Si2CGe (P3m1), (11-20) surface, 5.2 Å film by DFT (r2SCAN) -> vacuum work function 4.72 eV
FeB-type TiSi(010) slab, 7.2 Å film by WC -> vacuum work function 3.75 eV
BaCaGa$_4$P$_4$(11$\bar{2}$0) slab (No. 164), 5.9 Å film by optB88-vdW -> vacuum work function 3.84 eV
Sc2Ni2Sn (P4/mbm), (100) surface, 3.6 Å film by DFT (PBE) -> vacuum work function 3.28 eV
ordered Si$_{1.5}$Ge$_{0.5}$C(100) slab (No. 119), 9.8 Å film by PBE+D3(BJ) -> vacuum work function 4.42 eV
MgAg(11$\bar{2}$0) slab (No. 166), 8.9 Å film by BLYP -> vacuum work function 2.70 eV
ZrPtSi$_2$(100) slab (No. 31), 8.1 Å film by DFT (PBEsol) -> vacuum work function 4.19 eV
fluorite-type PtAl2 (Fm-3m), (110) surface, 12.6 Å film by DFT (PBEsol) -> vacuum work function 4.57 eV
HfPdBi(110) slab (No. 107), 11.9 Å film by DFT (PBE) -> vacuum work function 3.92 eV
Mo$_5$As$_4$(110) slab (No. 87), 6.8 Å film by DFT (r2SCAN) -> vacuum work function 4.22 eV
ScAlAs$_2$(11$\bar{2}$0) slab (No. 166), 5.7 Å film by DFT (PBE) -> vacuum work function 4.12 eV
NbNiAl$_2$(100) slab (No. 119), 7.6 Å film by DFT-LDA -> vacuum work function 3.92 eV
h-TiAl$_2$(100) slab, 5.9 Å film by DFT-LDA -> vacuum work function 4.29 eV
ordered W$_{0.5}$Mo$_{0.5}$Si$_2$(101) slab (No. 123), 5.9 Å film by DFT (PBEsol) -> vacuum work function 5.02 eV
3R-TaS$_2$, free-standing 2D crystal, 2 layers by DFT-LDA -> vacuum work function 6.21 eV; vs experiment: TaS2 (P63/mmc): work function = 5.6 eV
pyrite-type PtP$_2$(001) slab, 8.5 Å film by DFT (PBEsol) -> vacuum work function 5.28 eV
VCoSi, slab model of the (110) surface, about 12 Å thick (on the ordered crystal's own axes), with Ti for the outermost Si by DFT (PBE) -> vacuum work function 4.11 eV
TiC, (001) film, about 9 Å thick by WC -> vacuum work function 4.37 eV
VO$_2$, slab model of the (100) surface, about 11 Å thick, with Se for the outermost O by HSE06+D3(BJ)-ATM (remark: doubtful: this k-mesh is coarse for a metal) -> vacuum work function 5.79 eV
Ni$_3$Cu$_2$(110) slab (No. 139), 7.0 Å film by DFT (PBEsol) -> vacuum work function 4.91 eV
NiIr(110) slab (No. 123), 3.8 Å film by DFT (PBE) -> vacuum work function 5.31 eV
Co$_2$HfSi$_2$(100) slab (No. 139), 3.7 Å film by DFT (PBE) -> vacuum work function 4.66 eV
zinc-blende HfC(110) slab, 5.3 Å film by DFT (PBE) -> vacuum work function 3.36 eV; vs experiment: HfC (Fm-3m): work function = 3.47 eV (298 K)
TaVSn2S8, sheet by DFT (PBE) -> vacuum work function 5.78 eV
mitrofanovite Pt$_3$Te$_4$(10$\bar{1}$1) slab, 3.4 Å film by DFT (PBEsol) -> vacuum work function 5.06 eV
YTaC$_2$(11$\bar{2}$0) slab (No. 166), 8.1 Å film by DFT (r2SCAN) -> vacuum work function 3.36 eV
Cu, slab model of the (001) surface, about 14 Å thick, with Ru for the outermost Cu by DFT (PBEsol) -> vacuum work function 5.36 eV
LiCd, slab model of the (111) surface, about 8 Å thick, with In for the outermost Cd by PBE+D3(BJ) -> vacuum work function 4.19 eV
HgSiCSe (R3m), sheet, 4 layers by PBE+D3(BJ) -> vacuum work function 3.99 eV
Ge4Se3Te, Li substituting for Ge (next to 2 Se and 1 Te) in a sheet, 1 in 16 by WC (remark: doubtful) -> vacuum work function 4.37 eV
ZnAl$_2$(10$\bar{1}$0) slab (No. 164), 12.1 Å film by DFT (PBE) -> vacuum work function 4.04 eV
TiSe(10$\bar{1}$0) slab (No. 194), 11.6 Å film by DFT (PBEsol) -> vacuum work function 3.95 eV